YBi$_{7}$Zn$_{16}$V$_{8}$O$_{48}$ (space group P1) by r2SCAN meta-GGA → energy of formation -2.00 eV/atom
Zr$_{5}$Te$_{4}$ (space group I4/m) by r2SCAN+rVV10 → energy of formation -0.98 eV/atom
Bi$_{2}$Sn$_{2}$S$_{5}$ (space group P$\bar{3}$m1) by r2SCAN+rVV10 → energy of formation -0.43 eV/atom
Hf$_{4}$AlC$_{2}$ (space group Cmcm) by r2SCAN meta-GGA → energy of formation -0.74 eV/atom
orthorhombic BaBr$_{2}$ by r2SCAN meta-GGA → energy of formation -2.55 eV/atom; vs lab value: formation enthalpy -750 kJ/mol, or -2.6 eV/atom
PbO$_{2}$ (space group Pnma) by r2SCAN meta-GGA → energy of formation -0.90 eV/atom; vs lab value: PbO2 (rutile, P42/mnm): formation enthalpy -277 kJ/mol (298 K)
Hf$_{3}$N$_{2}$ (space group Immm) by r2SCAN meta-GGA → energy of formation -1.54 eV/atom
Sr$_{3}$Al$_{2}$O$_{6}$ (space group R$\bar{3}$m) by r2SCAN meta-GGA → energy of formation -3.18 eV/atom; vs lab value: Sr3Al2O6 (Pa-3): formation enthalpy -3544.7 kJ/mol (298 K)
perovskite YGaO$_{3}$ by r2SCAN meta-GGA → energy of formation -2.99 eV/atom
Ag$_{3}$SbTe$_{3}$ (space group Pnma) by r2SCAN+rVV10 → energy of formation -0.06 eV/atom
TiFe (space group Pm$\bar{3}$m) by r2SCAN meta-GGA → energy of formation -0.23 eV/atom; vs lab value: formation enthalpy -45 kJ/mol (298 K, solution calorimetry in liquid Al)
Na32Mn7HfO32 (space group P1) by r2SCANh → energy of formation -1.80 eV/atom
LiSrSb (space group Pnma) by r2SCAN meta-GGA → energy of formation -1.14 eV/atom
MgSb2Te4 (space group R-3m) by r2SCAN meta-GGA → energy of formation -0.37 eV/atom
corundum-type Mg$_{4}$Ta$_{2}$O$_{9}$ by HSE06 hybrid DFT → energy of formation -2.93 eV/atom
Gd$_{2}$Co$_{2}$Hg (space group Cmmm) by r2SCAN meta-GGA → energy of formation -0.26 eV/atom
Pr$_{7}$ScNb$_{8}$O$_{32}$ (space group C2) by r2SCAN meta-GGA → energy of formation -3.38 eV/atom
YHfZr$_{2}$N$_{4}$ (space group R3m) by r2SCAN meta-GGA → energy of formation -1.95 eV/atom
W$_{24}$Mo$_{7}$Sb (space group Fm$\bar{3}$m) by r2SCAN meta-GGA → energy of formation 0.06 eV/atom
Ba$_{2}$Zr$_{7}$O$_{16}$ (space group R$\bar{3}$) by r2SCAN meta-GGA → energy of formation -3.65 eV/atom
Fe$_{2}$Co$_{3}$Ge (space group Cmmm) by r2SCAN meta-GGA → energy of formation -0.17 eV/atom
CsGaS$_{2}$-mC16 (space group C2/c) by r2SCAN+rVV10 → energy of formation -1.26 eV/atom
Zr$_{6}$ON$_{2}$ (space group Pnnm) by r2SCAN+rVV10 → energy of formation -1.60 eV/atom
MgAg$_{6}$Zn$_{6}$ (space group R$\bar{3}$) by r2SCAN meta-GGA → energy of formation -0.03 eV/atom
Ca$_{7}$MgGe$_{16}$O$_{40}$ (space group P1) by HSE06 hybrid DFT → energy of formation -2.12 eV/atom
LiLaO$_{2}$ (space group P2$_{1}$/c) by r2SCAN meta-GGA → energy of formation -3.04 eV/atom
Sc$_{4}$CuS$_{2}$ (space group R$\bar{3}$m) by r2SCAN meta-GGA → energy of formation -1.19 eV/atom
Si$_{3}$AsTe$_{6}$ (space group P2$_{1}$/m) by r2SCAN+rVV10 → energy of formation 0.08 eV/atom
ordered Cd$_{0.5}$Zn$_{0.5}$Se (space group R3m) by r2SCAN+rVV10 → energy of formation -0.75 eV/atom
BaMg$_{4}$Si$_{3}$ (space group P4/mmm) by r2SCAN meta-GGA → energy of formation -0.34 eV/atom
Bi$_{2}$IrO$_{6}$ (space group P4$_{2}$/mnm) by r2SCAN meta-GGA → energy of formation -1.01 eV/atom
cubic perovskite SrNbO$_{3}$ by r2SCAN+rVV10 → energy of formation -3.15 eV/atom